Calculated properties

MnSiO3 clinopyroxene by PBE0 -> unit cell dimension a 9.553 Å, cell parameter along the b axis 9.335 Å, unit-cell edge length c 5.373 Å, unit cell parameter beta 101.82 °
ZrCl4 [P2/c, monoclinic] by PBEsol -> unit cell dimension a 6.603 Å, cell parameter along the b axis 7.776 Å, unit-cell edge length c 6.211 Å, unit cell parameter beta 106.73 °; vs observed: a = 6.361, b = 7.407, c = 6.256 Å (X-ray diffraction, on the paper's own axes)
KSb5S8 [Pc, monoclinic] by RPBE (remark: it relaxed far from the starting structure) -> unit cell dimension a 8.798 Å, cell parameter along the b axis 21.895 Å, unit-cell edge length c 14.771 Å, unit cell parameter beta 131.79 °
orthorhombic HfSrO3 [Pnma, orthorhombic] by HSE06 -> unit cell dimension a 5.801 Å, cell parameter along the b axis 8.166 Å, unit-cell edge length c 5.764 Å; vs observed: a = 4.069 Å (perovskite, pseudocubic cell, on the paper's own axes)
K3B6O10Cl [R3m, rhombohedral] by r²SCAN+D4 -> unit cell dimension a 10.054 Å, unit-cell edge length c 8.805 Å; vs observed: a = 10.062, c = 8.836 Å (X-ray diffraction)
half-Heusler CoZrSb [F-43m, cubic] by PBE -> unit cell dimension a 6.097 Å; vs observed: a = 6.074 Å (300 K, powder XRD)
PtPb [P63/mmc] by r²SCANh -> unit cell dimension a 4.306 Å, unit-cell edge length c 5.493 Å; vs observed: a = 4.258, c = 5.467 Å (anti-NiAs type, 298 K)
CeIn3 [Pm-3m] by optB88-vdW -> unit cell dimension a 4.713 Å; vs observed: a = 4.69 Å (single crystal, powder X-ray diffraction)